First-principles data

When H4MgY3 (space group P4/mmm) is calculated with DFT-r2SCAN (remark: the magnetic order is undecided), the largest atomic moment is 0.17 μB, the magnetisation is 0.02 T, the size of the spin polarisation at Fermi level is 14 % and the lead of parallel spins over the best other order is 1 meV per magnetic atom.
We ran DFT-PBE on GeTi2Y (space group Cmcm) and found that its largest atomic moment is 0.08 μB, its magnetisation is 0.03 T, its size of the spin polarisation at Fermi level is 34 % and its lead of parallel spins over the best other order is 5 meV per magnetic atom.
We ran DFT-r2SCAN on CrGeLiS4 (space group Imma) and found that its largest atomic moment is 2.72 μB, its magnetisation is 0.00 T and its lead of parallel spins over the best other order is -15 meV per magnetic atom.
We ran DFT-r2SCAN on Br4Pa (space group I41/amd) and found that its largest atomic moment is 0.96 μB, its magnetisation is 0.00 T and its lead of parallel spins over the best other order is -1 meV per magnetic atom.
We ran DFT-HSE06 on NaFeS2 (space group I-42d) and found that its largest atomic moment is 3.72 μB, its magnetisation is 0.00 T and its lead of parallel spins over the best other order is -355 meV per magnetic atom.
We ran r²SCAN+rVV10 on MnOTh (space group P4/nmm) and found that its largest atomic moment is 4.29 μB, its magnetisation is 0.00 T, its size of the spin polarisation at Fermi level is 0.0 % and its lead of parallel spins over the best other order is -49.9 meV per magnetic atom.
We ran DFT-PBE on Co3La2 (space group P-3m1) and found that its largest atomic moment is 1.45 μB, its magnetisation is 0.31 T, its size of the spin polarisation at Fermi level is 36 % and its lead of parallel spins over the best other order is 0.0 meV per magnetic atom. As measured, Co3La2 (Cmce) has an ordered moment of 0.35 μB (powder, for Co, neutron diffraction).
We ran r²SCAN+U on Mn3O4Sr (space group R-3m) (remark: the magnetic order is undecided) and found that its largest atomic moment is 4.30 μB, its magnetisation is 0.00 T and its lead of parallel spins over the best other order is -50 meV per magnetic atom.
When U3As4 (space group R-3m) is calculated with DFT-PBE, the largest atomic moment is 1.71 μB, the magnetisation is 0.00 T, the size of the spin polarisation at Fermi level is 0.0 % and the lead of parallel spins over the best other order is -26 meV per magnetic atom. In the lab, U3As4 (I-43d) shows an ordered moment of 1.85 μB (single crystal, for U, 4 K, magnetisation along the [111] easy axis). In the lab, U3As4 (Th3P4 type, I-43d) shows a saturation moment per atom of 0.784 μB.
When EuH2 (space group Pnma) is calculated with DFT-PBE, the largest atomic moment is 6.52 μB, the magnetisation is 2.05 T and the lead of parallel spins over the best other order is 21 meV per magnetic atom.
When F6NiRb3 (space group C2/m) is calculated with r²SCAN+U (remark: the magnetic order is undecided), the largest atomic moment is 0.91 μB, the magnetisation is 0.00 T and the lead of parallel spins over the best other order is 0.0 meV per magnetic atom.
We ran DFT-PBE on F6MgMn2 (space group C2/m) and found that its largest atomic moment is 4.19 μB, its magnetisation is 0.50 T and its lead of parallel spins over the best other order is -27 meV per magnetic atom.
When Ca2Mn3O8 (space group C2/m) is calculated with r²SCAN+U+rVV10 (remark: the magnetic order is undecided), the largest atomic moment is 2.63 μB, the magnetisation is 0.71 T and the lead of parallel spins over the best other order is 0.0 meV per magnetic atom. Experiment gives Ca2Mn3O8 (C2/m) an ordered moment of 2.5 μB (for Mn, give or take 0.2, the larger of two Mn sites' moments, at 4 K, by neutron diffraction, on a powder).
We ran r²SCAN+U on CrO3V (space group R32) and found that its largest atomic moment is 2.38 μB, its magnetisation is 0.00 T and its lead of parallel spins over the best other order is -34 meV per magnetic atom.
When AsLiMn2O6 (space group P1) is calculated with r²SCAN+U, the largest atomic moment is 4.11 μB, the magnetisation is 0.35 T and the lead of parallel spins over the best other order is -13 meV per magnetic atom.
We ran r²SCAN+U on Cs2FeMgO4 (space group I-4) and found that its largest atomic moment is 3.13 μB, its magnetisation is 0.00 T and its lead of parallel spins over the best other order is -1.5 meV per magnetic atom.